First-principles data

Task: estimate the r2SCAN+D3(BJ)-ATM result for Ti substituting for Zr in ZrS (P4/nmm) (1 in 16).
Answer: DOS within ~0.4 eV of EF 0.581 states/eV per atom

Task: estimate the HSE06 result for the neutral F interstitial in rhombohedral UCaO4 (24-atom supercell, referenced to the pure elements) (remark: doubtful: it includes the strain energy of another functional's geometry).
Answer: E_f 0.96 eV

Q: What does r2SCAN+rVV10 give for a BeCdSn2As4(100) slab (I-4) (slab thickness = 11.6 Å)?
A: The calculated energy band gap is 0.88 eV.

Q: What does AM05 give for substitutional Cd on the Mg site in orthorhombic magnesium germanium nitride (Pna21) (Cd doping level: 25%)?
A: The calculated widest band gap in the vicinity of the Fermi level is 2.010 eV and the calculated E_LUMO − E_HOMO is 2.010 eV.
When MgGeN2 (Pna21) is measured, the band gap is 4.28 eV (film, optical transmittance).

Q: What does LDA give for the (11-20) surface of SrPtAl2 (R-3m) (10.8 Å film)?
A: The workfunction is 3.91 eV.

Q: What does LDA give for the neutral Ga vacancy (site 2 of 3) in Y2RuIr3Ga4 (P-4m2) (30-atom supercell, referenced to the pure elements) (remark: doubtful: it includes the strain energy of another functional's geometry)?
A: The E_f is 1.84 eV.

Q: What does HSE12s give for Ag2Cu5Al5 (P3m1)?
A: The DOS within ~0.4 eV of EF is 0.256 states/eV per atom.

Q: What does HSE06 give for a Ti2CoZn(110) slab (P4/mmm) (slab thickness = 4.2 Å)?
A: The DOS within ~0.2 eV of EF is 0.663 states/eV per atom.

Q: What does HSE06 give for Ti3NbSi2 (Fmm2) (remark: doubtful: it includes the strain energy of another functional's geometry)?
A: The formation energy from the elements is -0.76 eV atom⁻¹.

Task: estimate the r²SCAN result for the (11-20) surface of Sn2AsTe (R3m) (4.1 Å film).
Answer: workfunction 4.75 eV

Task: estimate the r2SCAN+rVV10 result for Bi substituting for Ca in CaPdF4 (I4/mcm) (1 in 4).
Answer: total spin moment ms of the cell 1 μ_B and highest spin magnetic moment among all atomic sites 0.294 μ_B

Q: What does HSE06 give for neutral antisite Zn on the Pt sublattice in RhPt2Zn (Cmmm) (32-atom supercell, referenced to the pure elements) (remark: doubtful: it includes the strain energy of another functional's geometry)?
A: The E_f is -0.25 eV.

Q: What does HSEsol give for a La2Ni2Ga(010) slab (C2/c) (slab thickness = 5.5 Å)?
A: The DOS within ~0.2 eV of EF is 0.540 states/eV per atom.

Task: estimate the HSE06 result for substitutional Ca on the Ru site in layered perovskite SRO214 (1-in-5 replacement) (remark: doubtful: the average over energy may be far from the value at the Fermi level itself, and can even change the other way).
Answer: DOS within ~0.4 eV of EF 0.259 states/eV per atom

Q: What does PBEsol give for Rh5Co7 (P3m1)?
A: The length of lattice vector a is 2.598 Å and the unit-cell parameter c is 24.61 Å.

Q: What does optPBE-vdW give for a neutral Ag vacancy (site 2 of 3) in Ag5Al (Pmmn) (24-atom cell, Al-rich) (remark: doubtful: it includes the strain energy of another functional's geometry)?
A: The E_f is 0.48 eV.

Task: estimate the PBEsol result for a neutral native Rb interstitial in RbMgIrCl6 (P312) (27-atom supercell).
Answer: calculated widest band gap in the vicinity of the Fermi level 1.836 eV and calculated E_LUMO − E_HOMO 0.000 eV

Task: estimate the PBEsol result for a (001) film of HfAg (about 13 Å thick, with Ti for the outermost Hf).
Answer: net magnetization 0.33 Bohr magnetons per atom

Task: estimate the r²SCAN result for a PbCO2Cl(110) slab (C2/m) (slab thickness = 16.6 Å).
Answer: surface energy per unit area 0.24 J m-2

Task: estimate the HSE06 result for TiZn (P4/mmm).
Answer: DOS within ~0.2 eV of EF 0.693 states/eV per atom and average vF 3.387 10⁵ m/s

Q: What does HSE12 give for a CsVSSe2(100) slab (P-1) (slab thickness = 10.9 Å)?
A: The calculated energy band gap is 1.20 eV.

Task: estimate the r²SCAN result for an YSc2Hf3N6(010) slab (C2/m) (slab thickness = 4.8 Å).
Answer: workfunction 2.85 eV

Task: estimate the r²SCAN result for beryllium dihydride (I-42d).
Answer: calculated widest band gap in the vicinity of the Fermi level 5.137 eV and calculated E_LUMO − E_HOMO 5.137 eV

Q: What does HSE06 give for a CsAc2F7(100) slab (Cmmm) (slab thickness = 11.6 Å)?
A: The average distance from each atom to its closest neighbor is 2.490 Å, the distance between the top and bottom atomic planes of the slab is 10.75 Å and the minimum distance between any two atoms is 2.326 Å.

Q: What does r²SCAN give for substitutional Te on the P site in La8P3NS3 (R-3m) (1-in-6 replacement)?
A: The ΔE_sub is 0.49 eV.

Task: estimate the HSE03 result for a Rb2Pd3S4(010) slab (Fddd) (slab thickness = 5.4 Å).
Answer: calculated energy band gap 0.46 eV

Q: What does r2SCAN+SOC give for a SrPdAuSn2(100) slab (P4/nmm) (slab thickness = 9.3 Å)?
A: The workfunction is 4.01 eV.

Task: estimate the PBEsol result for Hf2TaSn2Se10 (C2/m).
Answer: DOS within ~0.4 eV of EF 0.235 states/eV per atom

Q: What does PET-OMat-S (machine-learned potential) give for the neutral Ge vacancy (next to 2 Ge, 2 Si, 7 Ti and 1 W) in WTi7Si5Ge3 (Pm) (32-atom supercell, referenced to the pure elements)?
A: The E_f is 1.67 eV.

Task: estimate the PBEsol result for an AuCu(110) slab (Pm-3m) (slab thickness = 10.8 Å).
Answer: DOS within ~0.2 eV of EF 0.341 states/eV per atom

Task: estimate the r²SCAN result for substitutional Ru on the Pd site in B20 PdAl (1-in-16 replacement).
Answer: DOS within ~0.4 eV of EF 0.333 states/eV per atom

Q: What does AM05 give for neutral antisite In on the Ga sublattice (site 1 of 2) in In3Ga2P4As (Cm) (30-atom supercell, referenced to the pure elements) (remark: doubtful: it includes the strain energy of another functional's geometry)?
A: The E_f is 0.29 eV.